Simulation summary

- triclinic C24H18N6 [P-1, No. 2], under biaxial strain of -1.2% in the (010) plane: PET-OMat-S+D3(BJ) (machine-learned potential) (remark: doubtful: it relaxed to a cell whose proportions differ from the given one's by over 8%) average volume per atom 9.8 Å^3/atom [measured: unstrained C24H18N6 (P-1): volume 10.20 Å³/atom (298 K, diffraction)]
- tetragonal Ag1 Au6 Pt1 [I4/mmm, No. 139], under biaxial strain of +0.75% in the (110) plane: r2SCAN a 4.147 angstrom, c lattice constant 16.08 angstrom, calculated density 17.84 g/cm³, mean nearest-neighbour distance 2.868 angstrom, distance from silver to the closest atom in its first coordination shell 2.858 angstrom, longest Ag bond length in the first coordination shell 2.960 angstrom
- tetragonal Mg1 Pb3 S2 Se1 Te1 [I4mm, No. 107], under uniaxial strain of +0.8% in the [110] direction: r2SCAN0 strong-absorption onset (α = 10 μm⁻¹) 2.821 eV, optical reflectivity at a wavelength of 589 nm 31.14 %, index of refraction at 589 nm 3.526, extinction coefficient κ (λ = 589 nm) 0.000, index of refraction at 193 nm 1.479, extinction coefficient κ (λ = 193 nm) 2.200
- orthorhombic As2 B1 Ga2 P1 [Imm2, No. 44]: GW (G0W0@HSE06) computed direct band gap 1.579 eV
- cubic Al1 Mn1 Nb6 [Pm-3, No. 200]: HSE06 incompressibility 193 GPa
- C4H12AuN2O6 [C2/c]: HSE06+D3(BJ) average volume per atom 8.6 Å^3/atom
- tetragonal Au1 Ir3 [I4/mmm, No. 139]: LDA average DOS within approximately ±0.2 eV of the Fermi level 1.111 states/eV per atom, average Fermi velocity 3.828 10⁵ m/s
- triclinic C14H12N2O4 [P-1, No. 2], under biaxial strain of +0.8% in the (001) plane: HSE06+D3 (remark: doubtful) hole conductivity effective mass (directional harmonic mean) 5.758 m₀
- Zr [Fm-3m]: PBEsol Debye temperature from elastic constants 256.9 K, elastic stiffness constant C11 147.6 GPa, elastic stiffness constant C12 54.24 GPa, elastic stiffness constant C13 85.39 GPa, elastic stiffness constant C33 116.7 GPa, elastic stiffness constant C44 49.16 GPa [measured: Zr (P63/mmc): Debye temperature 292 K (0 K, calorimetric, low-temperature limit)]
- tetragonal Ir2 Si2 Sr1 [I4/mmm, No. 139], under uniaxial strain of +3% in the [100] direction: WC average volume per atom 17.8 Å^3/atom
- tetragonal Hf1 O8 Si1 Ti1 Zr1 [I-4, No. 82]: r2SCAN average volume per atom 10.2 Å^3/atom
- tetragonal Au6 Co1 Pd1 [I4/mmm, No. 139]: WC average DOS within approximately ±0.2 eV of the Fermi level 0.792 states/eV per atom, spin polarization ratio near the Fermi energy -59.72 %, largest on-site spin moment 1.889 μB
- MgSc2ZrO6 [R3]: MS0 formation energy per atom -3.56 eV atom⁻¹
- monoclinic C7H5N [Pc, No. 7]: HSE06+D3 average volume per atom 10.6 Å^3/atom [measured: volume 10.72 Å³/atom (135 K, diffraction)]
- Sc3In2Ga2N7 [R3m]: HSE06 average volume per atom 11.1 Å^3/atom
- 1T-HfS2 [P-3m1]: TASK hole conductivity effective mass (directional harmonic mean) 0.925 m₀
- cubic O1 Sc3 Ti1 [Pm-3m, No. 221]: r2SCAN (remark: not the ground state) net magnetization 0.65 μ_B/atom
- Ta5WNb6 [Immm]: PBEsol average volume per atom 17.4 Å^3/atom
- tetragonal Au1 Ni2 Zn1 [I4/mmm, No. 139], under biaxial strain of -0.75% in the (001) plane: TPSS average Fermi velocity 3.049 10⁵ m/s
- monoclinic Al2 S2 Se3 [Cm, No. 8], under uniaxial strain of +1% in the [010] direction: MGGAC effective mass of electrons 0.73 m₀
- orthorhombic Ge2 Nb1 Si4 V2 [Fmm2, No. 42]: PBEsol average DOS within approximately ±0.2 eV of the Fermi level 0.386 states/eV per atom, G_Hill 127.2 GPa, isotropic Young's modulus in the Voigt–Reuss–Hill (VRH) scheme 305.4 GPa, VRH Poisson's ratio 0.201, v_L (polycrystal) 7.492 km s⁻¹, transverse elastic wave velocity in the polycrystal 4.584 km s⁻¹
- rhombohedral Se2 V1 [R3m, No. 160], in the TaSe2 lattice: rev-vdW-DF2 mean nearest-neighbour distance 2.526 angstrom, average V-site bond length (6 nearest neighbors) 2.527 angstrom
- monoclinic C1 Ge6 Si6 Ta1 [Cm, No. 8]: PET-OMAD-S (machine-learned potential) average volume per atom 19.6 Å^3/atom
- orthorhombic Al1 Ta5 [Cmmm, No. 65]: EAM (force field) (remark: doubtful: it relaxed to a cell whose proportions differ from the given one's by over 8%) average volume per atom 18.2 Å^3/atom